Formula  Symmetry  Case  Method  Remark  Result  experimental value
LuYLi₆As₄  C2/m, no. 12  -  HSE  -  a-axis length 15.28 angstrom; lattice constant b 4.197 angstrom; unit-cell edge length c 7.268 angstrom; density 4.901 g/cm³; average nearest-neighbor distance 2.601 angstrom; interaxial angle β in the conventional cell 118.4 degrees  -
Na2AcYS4  P2/m  at 4.5 GPa  HSE  -  a-axis length 6.767 angstrom; lattice constant b 4.075 angstrom; unit-cell edge length c 7.093 angstrom; density 4.440 g/cm³; average nearest-neighbor distance 2.787 angstrom; shortest Y nearest-neighbour distance 2.723 angstrom  -
RuCr₄  I4/m, no. 87  (001) plane strained biaxially by +1%  r²SCAN  -  a-axis length 6.502 angstrom; unit-cell edge length c 2.833 angstrom; density 8.569 g/cm³; average nearest-neighbor distance 2.476 angstrom; shortest Cr nearest-neighbour distance 2.454 angstrom; largest Cr–ligand distance in the first coordination shell 3.022 angstrom  -
Mn₂CaP₂  P3̄m1, no. 164  uniaxially strained by -1.5% along [0001]  r²SCAN  -  a-axis length 3.895 angstrom; unit-cell edge length c 6.706 angstrom; density 3.994 g/cm³; average nearest-neighbor distance 2.436 angstrom; shortest Mn nearest-neighbour distance 2.319 angstrom; largest Mn–ligand distance in the first coordination shell 2.356 angstrom  unstrained Mn2CaP2 (P-3m1): a = 4.096, c = 6.848 Å (X-ray diffraction)
Ba₄Se₃Te  I4/mmm, no. 139  uniaxially strained by -0.5% along [110]  r²SCAN  -  a-axis length 6.759 angstrom; unit-cell edge length c 13.50 angstrom; density 4.922 g/cm³; average nearest-neighbor distance 3.333 angstrom; shortest Ba nearest-neighbour distance 3.262 angstrom; largest Ba–ligand distance in the first coordination shell 3.487 angstrom  -
AlB₃As₄  R3m, no. 160  at 8 GPa  r²SCAN  -  a-axis length 3.446 angstrom; unit-cell edge length c 34.71 angstrom; density 5.013 g/cm³; average nearest-neighbor distance 2.074 angstrom; shortest B nearest-neighbour distance 2.034 angstrom; largest B–ligand distance in the first coordination shell 2.096 angstrom  -
Nb4AsP3  C2  -1.5% biaxial strain in the (001) plane  r²SCAN  -  a-axis length 4.695 angstrom; lattice constant b 11.35 angstrom; unit-cell edge length c 4.798 angstrom; density 7.006 g/cm³; average nearest-neighbor distance 2.516 angstrom; shortest P nearest-neighbour distance 2.504 angstrom  -
AlGaCuNi  F4̄3m, no. 216  -  r²SCAN  -  a-axis length 5.819 angstrom; density 7.379 g/cm³; average nearest-neighbor distance 2.520 angstrom  -
NiCr₄AgSe₈  F4̄3m, no. 216  -  GGA-PBEsol  doubtful  a-axis length 10.29 angstrom; density 6.128 g/cm³; average nearest-neighbor distance 2.413 angstrom  -
NiAs-type SnPt  -  (0001) plane strained biaxially by -0.75%  r²SCAN  -  a-axis length 4.105 angstrom; unit-cell edge length c 5.502 angstrom; density 12.98 g/cm³; average nearest-neighbor distance 2.740 angstrom; shortest Pt nearest-neighbour distance 2.740 angstrom; largest Pt–ligand distance in the first coordination shell 2.751 angstrom  unstrained SnPt (NiAs type, P63/mmc): a = 4.1, c = 5.43 Å (composition may deviate from nominal); unstrained SnPt (niggliite, nickeline group, P63/mmc): density = 13.18 g/cm³
Zn6TiO8  Fm-3m  -1.5% uniaxial strain along [111]  r²SCAN  -  a-axis length 8.509 angstrom; density 6.128 g/cm³; average nearest-neighbor distance 2.046 angstrom; shortest Ti nearest-neighbour distance 1.964 angstrom; largest Ti–ligand distance in the first coordination shell 1.964 angstrom; average lateral strain 0.461 %  -
Co₃Pd₂  I4/mmm, no. 139  -  GGA-PBEsol  -  a-axis length 2.620 angstrom; unit-cell edge length c 17.77 angstrom; density 10.61 g/cm³; average nearest-neighbor distance 2.498 angstrom; average distance between Pd and its 12 nearest neighbours 2.672 angstrom  -